With SevenNet-0+D3(BJ) (machine-learned potential), we obtain for a (100)-oriented surface of ordered Sc0.75In0.25N (#139) (9.0 Å thin film) a surface energy of 1.51 J m-2.
Calculations on the (100) surface of ZrTiO4 (P21) (9.9 Å film) with HSE yield an EA of 4.20 eV.
With DFT-LDA, we obtain for ordered Cd0.5Zn0.5O (#26) a formation enthalpy of -1.47 eV/atom.
With r²SCAN+rVV10, we obtain for an ultrathin sheet of beta-ZrNCl (1 layer thick) an electron effective mass m* of 0.54 mₑ.
With PBE0, we obtain for Mg3ZnCd2O6 (#6) (remark: doubtful: it includes the strain energy of another functional's geometry) an E_mix (ref. MgZnO2 and MgCdO2, both Pm) of 1.16 meV/atom.
With GGA-PBEsol, we obtain for a (10-10)-oriented surface of HfTi2N3 (#164) (7.9 Å thin film) a surface energy of 2.94 J m-2.
With PBE+D3(BJ), we obtain for orthorhombic CrI2 a formation enthalpy of -0.61 eV/atom. As measured, it has a formation enthalpy of -159 kJ/mol (orthorhombic).
Calculations on ordered Mg0.5Cd0.25Zn0.25Te (#6) with GGA-PBEsol yield a computed largest energy gap near the Fermi level of 1.231 eV.
Calculations on LaTeF (#129) with GGA-PBEsol yield a formation enthalpy of -2.73 eV/atom.
With PBE+D3(BJ), we obtain for Sn on the In site in ordered In0.5Al1.5O3 (#146) (1 of 4 replaced) a total magnetic moment per cell of 0.926 μB and a largest atomic spin magnetic moment of 0.313 μB.
With GGA-PBE, we obtain for a (110)-oriented surface of BeZnO2 (#122) (4.6 Å thin film) a surface energy of 1.05 J m-2.
Calculations on a neutral Zn vacancy in ZnSiO3 (Imm2) (30-atom cell) with AM05 yield a total magnetic moment per cell of 1.909 μB and a largest atomic spin magnetic moment of 0.284 μB.
Calculations on corundum-type In2O3 with PET-OMat-S+D3(BJ) (machine-learned potential) yield a cell volume per atom of 13.0 Å³/atom. When it is measured, the volume is 12.61 Å³/atom (diffraction).
With r²SCAN, we obtain for a neutral interstitial N atom in shandite Co3In2S2 (28-atom host supercell, chemical potentials taken from the elemental phases) an E_f of 0.59 eV.
Calculations on SnSb2Te4 (#166) with rev-vdW-DF2 yield a computed highest occupied to lowest unoccupied eigenvalue gap of 0.074 eV.
With revPBE+D3(BJ), we obtain for a (0001)-oriented surface of Mg3Au (#194) (4.2 Å thin film) an E_vac − E_F of 2.90 eV.
With GGA-PBE, we obtain for the (11-20) surface of NbWCN (P3m1) (7.4 Å film) a density of electronic states g(E) within roughly 0.2 eV on either side of the Fermi level of 0.575 states/eV per atom.
With GGA-PBEsol, we obtain for a neutral Ga-site vacancy (site 3 of 3) in ordered Ga0.375Al0.625As0.5Sb0.5 (#156) (cell size N_atoms = 48) (remark: doubtful: the moment doesn't fit the electron count, so bands are partly filled on this k-mesh) a total magnetic moment per cell of 1.593 μB and a largest atomic spin magnetic moment of 0.124 μB.
With GGA-PBE, we obtain for a (11-20)-oriented surface of AgBiAsI (#160) (8.3 Å thin film) (remark: doubtful: the cells may differ in a second way, such as a distortion that only some of them made, so their differences needn't come from the stated change) a computed minimum direct band gap of 0.559 eV.
With GGA-PBEsol, we obtain for a (11-20)-oriented surface of Si2CGe (#160) (6.9 Å thin film) (remark: doubtful: it includes the strain energy of another functional's geometry) a surface energy of 0.78 J m-2.
With GGA-PBEsol, we obtain for a (10-10) film of AuZnGa (about 12 Å thick (on the ordered crystal's own axes), with Hg for the outermost Au) a mean distance to the closest neighbouring atom of 2.660 Å, a height difference Δz between the highest and lowest atoms of 10.95 Å and a first-neighbor distance from a substitutional site to the film's host atoms of 2.682 Å.
With r²SCAN, we obtain for a (010)-oriented surface of TaWO4 (#65) (3.5 Å thin film) a mean distance to the closest neighbouring atom of 1.969 Å, a z_max − z_min of the slab's atomic positions of 2.635 Å and a minimum distance between any two atoms of 1.911 Å.
With PW91, we obtain for TaMoS2Se2 (#187) (ε_biaxial = -3%, strain plane (0001) in the ordered-cell basis) (remark: doubtful) a density of electronic states g(E) within roughly 0.4 eV on either side of the Fermi level of 0.438 states/eV per atom.
Calculations on FeNiB2 (#26) with GGA-PBEsol yield a density of electronic states g(E) within roughly 0.2 eV on either side of the Fermi level of 0.332 states/eV per atom.
Calculations on the (11-20) surface of MoSi3C4 (P3m1) (7.8 Å film) with WC yield an E_vac − E_F of 4.75 eV.
Calculations on Ti2PtPdSi2 (#31) with r²SCAN+rVV10 yield a computed band gap E_g of 0.00 eV.
With HSE06+D3(BJ), we obtain for an ultrathin sheet of Bi2Te3 (#166) (3-layer stack) a computed minimum direct band gap of 0.761 eV. When bulk Bi2Te3 (R-3m) is measured, the smallest direct gap is 0.18 eV.
Calculations on Pb on the Al site (next to 1 Al and 3 S) in ordered AlSe0.5S0.5 (#187) (1 of 16 replaced) with PBE+D3(BJ) (remark: doubtful) yield a total magnetic moment per cell of 0.339 μB and a largest atomic spin magnetic moment of 0.009 μB.
With GGA-PBEsol, we obtain for In on the Cd site in AuCdSn2 (#164) (1 of 9 replaced) an a-axis lattice constant of 4.484 Å, a cell parameter along the c axis of 5.648 Å, a mean dopant–neighbour distance over the 8 closest atoms of 3.037 Å and a relative change in mean atomic volume of 0.615 %.
With r²SCAN, we obtain for a neutral Si-site vacancy (site 2 of 3) in HfSiC2 (#156) (cell size N_atoms = 36) a total magnetic moment per cell of 2 μB and a largest atomic spin magnetic moment of 0.257 μB.
Calculations on Ta substituting for Zr in ZrCuSi2 (P4/nmm) (25% Ta) with r²SCAN yield a density of electronic states g(E) within roughly 0.4 eV on either side of the Fermi level of 0.241 states/eV per atom.
Calculations on a neutral Cd-site vacancy (site 5 of 5) in ordered CdS0.6Se0.4 (#160) (cell size N_atoms = 30) with GGA-PBE yield an average outward breathing displacement of the defect's nearest neighbours of -0.050 Å and a maximum host-atom displacement of 0.209 Å.